Simulation summary

1. HgCd2S2Se [I-4m2, no. 119]: DFT-PBEsol c33 68.92 GPa, c44 23.61 GPa, Poisson's ratio (Voigt–Reuss–Hill average) 0.372, isotropic aggregate V_P 3.633 km/s, polycrystalline transverse sound velocity 1.641 km/s, Θ_D (elastic) 185.6 K
2. Pt9CdIn2 [P-3m1]: DFT-r2SCAN formation energy -0.37 eV atom⁻¹
3. CrAl [Pm-3m]: rSCAN (remark: not the ground state) volume per atom 13.9 Å³/atom
4. chalcopyrite cadmium germanium arsenide: DFT (LDA) (remark: without LO-TO splitting) top zone-centre optical mode 265 1/cm; vs measured: highest zone-centre phonon = 274 cm⁻¹ (at room temperature, by Raman scattering, on a slice of an ingot)
5. indium sulphide [C2/c, no. 15]: DFT-r2SCAN volume per atom 23.1 Å³/atom; vs measured: In2S3 (R-3c): volume = 21.83 Å³/atom (diffraction)
6. beryllium magnesium cadmium selenide Be3Mg2CdSe6 [C2, no. 5]: DFT-r2SCAN formation energy -1.01 eV atom⁻¹
7. Pb3HgSTe3 [Amm2, no. 38]: PBEsol0 computed smallest direct gap 1.609 eV
8. ordered Al0.25In0.75N [P-43m, no. 215]: N12 Δn (n_e − n_o) 0.000
9. tantalum iridium silicide TaIrSi [F-43m, no. 216]: DFT-HSE06 (remark: without LO-TO splitting) top zone-centre optical mode 299 1/cm
10. TlSiS3 [P-31m, no. 162]: HSE06+D3 volume per atom 23.0 Å³/atom
11. LaNi2PC [Cmcm]: vdW-DF2 volume per atom 15.9 Å³/atom
12. MgZn4Se2Te3 [R3m, no. 160], uniaxially strained by -2% along [1-100]: DFT-r2SCAN volume per atom 26.9 Å³/atom
13. intermetallic Fe2AgAl3 [P4/mmm, no. 123]: DFT-HSE06 (remark: doubtful) volume per atom 13.2 Å³/atom
14. hafnium titanium zirconium nitride HfTi2ZrN4 [P3m1, no. 156]: MACE-MPA-0 (machine-learned potential) shear modulus (VRH average) 153.8 GPa, Hill Young's modulus E_H 383.1 GPa, c11 489.9 GPa, c12 140.6 GPa, c13 119.3 GPa, c33 517.4 GPa
15. beryllium selenide [P4_2/mnm, no. 136]: GFN1-xTB (tight binding) volume per atom 17.9 Å³/atom
16. magnesium hafnium nitride MgHfN2 [R-3m, no. 166], P = 2.5 GPa: WC computed smallest direct gap 2.233 eV
17. intermetallic Al4PtNi [P2/m, no. 10]: WC near-Fermi-level density of states (DOS, window half-width ≈ 0.4 eV) 0.352 states/eV per atom
18. intermetallic FePtCoNi5 [P4/mmm, no. 123]: SevenNet-0 (machine-learned potential) bulk modulus 213 GPa
19. lithium niobite [P6_3/mmc, no. 194]: DFT-r2SCAN low-frequency dielectric constant 14.8
20. HfPtSe3Te [P3m1, no. 156], (0001)-plane biaxial strain: -0.75%: rVV10 wavenumber of the lowest-lying optical phonon at the Brillouin zone centre (negative if imaginary) 22.49 1/cm
21. 3R-tungsten disulphide [R3m, no. 160], (0001)-plane biaxial strain: -1.2%: r2SCANh computed band gap E_g 1.65 eV; vs measured: unstrained WS2 (3R, R3m): optical gap = 2.07 eV
22. tantalum vanadium boride TaVB4 [P6/mmm, no. 191], superlattice, 2/2 stacking: PET-OMat-S (machine-learned potential) volume per atom 8.6 Å³/atom
23. titanium tin oxide TiSnO4 [I4_1md, no. 109]: HSE12s highest zone-center phonon frequency of the computed cell 824.0 1/cm, excess enthalpy over a mechanical mixture of P42/mnm SnO2 and P42/mnm TiO2 41.55 meV/atom
24. intermetallic Ag2Cu3Al2 [C2/m, no. 12]: DFT-r2SCAN shortest Al–X distance (X in the first shell) 2.534 Å, longest Al–X distance (X = first-shell neighbor) 2.965 Å
25. YRu2GeSi [Fmm2, no. 42]: AM05 volume per atom 16.8 Å³/atom
26. MgGa2GeN4 [I-42m, no. 121], uniaxially strained by -0.5% along [001]: DFT-HSE06 wavenumber of the lowest-lying optical phonon at the Brillouin zone centre (negative if imaginary) 211.4 1/cm
27. Ga3AlAsSb3 [P3m1, no. 156]: PET-OMAD-S (machine-learned potential) volume per atom 27.2 Å³/atom
28. intermetallic Ta2W4Ti [R-3m, no. 166]: r2SCAN+SOC volume per atom 16.4 Å³/atom
29. intermetallic YZrIn2 [Fm-3m, no. 225]: SevenNet-l3i5 (machine-learned potential) volume per atom 24.4 Å³/atom
30. SrZnNBr [R-3m, no. 166]: r2SCAN+D3(BJ) computed band gap E_g 1.76 eV
31. lithium scandium selenide LiScSe2 [P-3m1, no. 164]: DFT-PBEsol Θ_D (elastic) 340.9 K
32. Pb3GeSe4 [P4/mmm, no. 123], in the Pb3SnSe4 lattice: DFT-r2SCAN wavenumber of the lowest-lying optical phonon at the Brillouin zone centre (negative if imaginary) -136.9 1/cm